Computed values

formula & space group & case & functional & remark & result & experimental value \\
\hline
AgCu2Sn & R3m & - & SevenNet-l3i5 (machine-learned potential) & - & ΔH_f 0.07 eV/atom & - \\
YNbO2Se2 & P-4m2 & - & HSE06 hybrid DFT & - & theoretical E_gap 0.48 eV & - \\
Al5P4As & I-4 & - & GGA-PBEsol & - & ΔH_f -0.54 eV/atom & - \\
SnSi4Ge5 & Cm & uniaxial strain ∥ [001]: +1.5% & GGA-PBE & - & a 13.41 angstrom; unit-cell edge length b 4.028 angstrom; unit cell dimension c 10.04 angstrom; D_calc 4.193 g cm⁻³; average nearest-neighbor distance 2.450 angstrom; shortest Si–X distance (X in the first shell) 2.413 angstrom & - \\
Rb2PtH4 & I4/mmm & at the lattice parameters of K2PtH4 & HSE06 hybrid DFT & - & theoretical E_gap 3.78 eV & - \\
Mg2CdZnSe4 & P4/mmm & - & SevenNet-l3i5 (machine-learned potential) & - & bulk elastic modulus 66 GPa & - \\
Hf3TiN2 & Amm2 & uniaxial strain ∥ [001]: +2.4% & PET-OMat-S (machine-learned potential) & - & V/N 14.9 Å³ per atom & - \\
Pb2AlNbO6 & P4/mmm & - & DFT-LDA & - & theoretical E_g (direct) 0.902 eV & - \\
YPt2CdP & P4/nmm & - & PET-MAD-S 1.6 (machine-learned potential) & doubtful: it relaxed to a cell whose proportions differ from the given one's by over 8%; without LO-TO splitting & highest optical phonon frequency at Γ 299 1/cm & - \\
Au3CuSn4 & P2/m & uniaxial strain ∥ [001]: -1.5% & r2SCAN meta-GGA & - & a 5.469 angstrom; unit-cell edge length b 4.363 angstrom; unit cell dimension c 7.330 angstrom; D_calc 10.72 g cm⁻³; average nearest-neighbor distance 2.745 angstrom; shortest Au–X distance (X in the first shell) 2.735 angstrom & - \\
W3MoSe4Te4 & Pm & - & rev-vdW-DF2 & - & a 5.901 angstrom; unit-cell edge length b 3.419 angstrom; unit cell dimension c 13.81 angstrom; D_calc 8.789 g cm⁻³; average nearest-neighbor distance 2.607 angstrom; β (conventional cell) 91.80 degrees & - \\
Ge9Si5 & R3m & - & GGA-PBEsol & - & harmonic mean of the directional hole effective masses 0.114 m_0 & - \\
cubic LaAlO3 & Pm-3m & +0.75% biaxial strain in the (001) plane & BLYP+D4 & - & strain energy per atom 1.375 meV atom⁻¹; mean in-plane normal stress in the tension-positive convention 2.646 GPa & - \\
NbRuN2 & P-6 & - & GGA-PBE & - & density of states within about 0.4 eV of the Fermi energy 0.628 states/eV per atom & - \\
Ta2O5 & Pmm2 & biaxial ε_∥ = -1%, (001) plane & GGA-PBE & - & a 3.827 angstrom; unit-cell edge length b 7.342 angstrom; unit cell dimension c 6.272 angstrom; D_calc 8.326 g cm⁻³; average nearest-neighbor distance 1.938 angstrom; shortest Ta–X distance (X in the first shell) 1.925 angstrom & unstrained Ta2O5 (rhombic): density 8.2 g/cm³ \\
TiO2 & P6222 & - & GGA-PBEsol & - & V/N 19.6 Å³ per atom & TiO2 (P42/mnm): volume 10.40 Å³/atom (diffraction) \\
P-AuBr & - & -2.25% [100] uniaxial strain, lateral dimensions fixed & revPBE+D3(BJ) & - & theoretical E_gap 1.63 eV & - \\
In2GaSb3 & I-4m2 & - & GGA-PBEsol & - & lowest optical phonon frequency at Γ (imaginary shown as negative) 38.19 1/cm & - \\
Sn4S2TeSe & Pm & - & HSE06 hybrid DFT & - & theoretical E_g (direct) 1.181 eV & - \\
cubic ZrO2 & Fm-3m & - & TPSS & - & V/N 11.1 Å³ per atom & volume 10.99 Å³/atom (diffraction) \\
β-Mg3As2 & P-3m1 & +2% biaxial strain in the (10-10) plane, other dimensions held & GGA-PBE & - & electron band mass 0.08 m_0 & - \\
TaPdGe & P4/nmm & - & GGA-PBEsol & - & density of states within about 0.2 eV of the Fermi energy 0.639 states/eV per atom & - \\
Cd3TeS2 & Cmc21 & - & DFT-LDA & - & V/N 27.1 Å³ per atom & - \\
Ga5P2As2Sb & R3m & +3% biaxial strain in the (0001) plane, other dimensions held & GFN1-xTB (tight binding) & - & strain energy per atom 18.25 meV atom⁻¹; mean in-plane normal stress in the tension-positive convention 3.720 GPa & - \\
Mn3Ni3BiP2 & P-6 & - & GGA-PBEsol & - & net magnetic moment μ 0.95 Bohr magnetons per atom & - \\
W3CrN4 & P3m1 & - & GGA-PBE & doubtful & maximum atom-resolved spin moment 1.847 μ_B & - \\
IrCo3GeSi3 & R3 & pressure: 7.5 GPa & PET-OMat-S (machine-learned potential) & - & V/N 11.6 Å³ per atom & - \\
cubic perovskite RbCdCl3 & - & - & GGA-PBE & - & D_calc 3.453 g cm⁻³; average nearest-neighbor distance 2.853 angstrom; a 5.269 angstrom; mean bond length between the Rb site and its 12 nearest neighbours 3.726 angstrom & - \\
ZrTa5C6 & P-3m1 & - & GGA-PBEsol & - & density of states within about 0.4 eV of the Fermi energy 0.297 states/eV per atom & - \\
AlBP2 & P-3m1 & - & rSCAN & - & density of states within about 0.2 eV of the Fermi energy 0.300 states/eV per atom & - \\
TaWN2 & P-6m2 & - & PET-OMAD-S (machine-learned potential) & - & ΔH_f -0.84 eV/atom & - \\
HfWVC2 & R3m & - & SCAN & doubtful: it includes the strain energy of another functional's geometry & ΔH_f -0.46 eV/atom & - \\